Within RPBE+U, MgPbSe2 [No. 160] (remark: without LO-TO splitting) is found to have a highest Γ-point phonon frequency of 241 cm^-1.
GaH2F [P4/mmm] was studied in DFT (PBE) (remark: without LO-TO splitting), where its highest Γ-point phonon frequency equals 1687 cm^-1.
A 2D form of ReSSe was studied in DFT (PBEsol) (remark: without LO-TO splitting), where its highest Γ-point phonon frequency equals 399 cm^-1.
GeO2 [No. 180] (fixed TiO2 cell) was studied in r²SCAN+D3(BJ) (remark: without LO-TO splitting), where its highest Γ-point phonon frequency equals 860 cm^-1. As measured, unstrained GeO2 (rutile-type, P42/mnm) has a highest zone-centre phonon of 873 cm⁻¹ (300 K, micro-Raman spectroscopy).
Within PET-OMat-S (machine-learned potential), ordered Sn0.5Ge0.5C3 [No. 111] (remark: without LO-TO splitting) is found to have a highest Γ-point phonon frequency of 951 cm^-1.
Within vdW-DF-C09, NiRu3Si8 [No. 221] (remark: without LO-TO splitting) is found to have a highest Γ-point phonon frequency of 367 cm^-1.
Within Vashishta (force field), alpha-cristobalite O2Si (uniaxial strain ∥ [001]: -1.5%) (remark: without LO-TO splitting) is found to have a highest Γ-point phonon frequency of 596 cm^-1. When unstrained O2Si (P41212) is measured, the highest zone-centre phonon is 1196 cm⁻¹ (powder, infrared spectroscopy).
Within DFT (PBE), B2 AlSc [No. 221] ((111) biaxial strain, ε = +1.5%) (remark: without LO-TO splitting) is found to have a highest Γ-point phonon frequency of 280 cm^-1.
Within DFT (PBE), Al3NP2 [No. 119] (remark: without LO-TO splitting) is found to have a highest Γ-point phonon frequency of 526 cm^-1.
Within DFT (PBE), ordered Sn0.25Ge0.75 [No. 115] (ε_biax = +2% in the (100) plane, all other strains zero) (remark: without LO-TO splitting) is found to have a highest Γ-point phonon frequency of 230 cm^-1.
Within SevenNet-0 (machine-learned potential), BiKNb2O6 [No. 121] (remark: without LO-TO splitting) is found to have a highest Γ-point phonon frequency of 703 cm^-1.
AsHg2I [No. 160] was studied in DFT-LDA (remark: without LO-TO splitting), where its highest Γ-point phonon frequency equals 201 cm^-1.